Simulation summary

[PBEsol] LaSe in Fm3̄m, cubic, fixed LaSb cell: Debye temperature (elastic) = 199.3 K; vs measured: unstrained LaSe (NaCl type, Fm-3m): Debye temperature = 231 K (calorimetric, from specific heat at helium temperatures)
[LDA] Zr₂NbCN₂ in I4mm, tetragonal (remark: doubtful: it includes the strain energy of another functional's geometry): E_form = -1.6 eV per atom
[PBE] zinc-blende CdTe in F4̄3m, cubic, at p = 1.5 GPa: conduction-band effective mass = 0.06 mₑ; vs measured: CdTe (cubic, F-43m) at ambient pressure: electron mass = 0.096 m_e
[PBEsol] wurtzite ZnS in P6₃mc, hexagonal, +1.6% uniaxial strain parallel to [0001]: B_0 = 76 GPa; vs measured: unstrained ZnS (P63mc): bulk modulus = 80 GPa (energy-dispersive x-ray diffraction in a diamond anvil cell)
[PET-OMAD-S (machine-learned potential)] CsRb₃H₄ in Pm3̄m, cubic: E_form = -0.2 eV per atom
[r2SCAN] rock-salt SrO in Fm3̄m, cubic: average volume per atom = 17 Å3/atom; vs measured: volume = 17.19 Å³/atom (298 K, diffraction)
[PET-OMAD-S (machine-learned potential)] HgZn₂S₂Te in P3m1, trigonal: B_0 = 59 GPa
[PBE] ScInN2 in P3m1: C33 = 163.0 GPa, C44 = 47.74 GPa, Poisson's ratio (Voigt–Reuss–Hill average) = 0.335, polycrystalline longitudinal elastic wave velocity v_l = 6.175 km/s, polycrystalline transverse sound velocity = 3.073 km/s, Debye temperature (elastic) = 414.5 K
[LDA] GaAl₂PAs₂ in P3m1, trigonal: theoretical E_g^dir = 1.392 eV
[PBEsol] Y2C in R-3m, -1% biaxial strain in the (0001) plane: average volume per atom = 22 Å3/atom; vs measured: unstrained Y2C (R-3m): volume = 22.71 Å³/atom (diffraction)
[LDA] rock-salt TiN in Fm-3m: B_0 = 321 GPa; vs measured: bulk modulus = 270 GPa (polycrystal, 298 K)
[PET-OMAD-S (machine-learned potential)] CuAl in R3̄m, rhombohedral: Voigt–Reuss–Hill shear modulus = 38.24 GPa, Young's modulus (Voigt–Reuss–Hill average) = 102.6 GPa, C11 = 145.9 GPa, C12 = 86.08 GPa, C13 = 76.49 GPa, C33 = 212.4 GPa; vs measured: CuAl (C2/m): Young's modulus = 155 GPa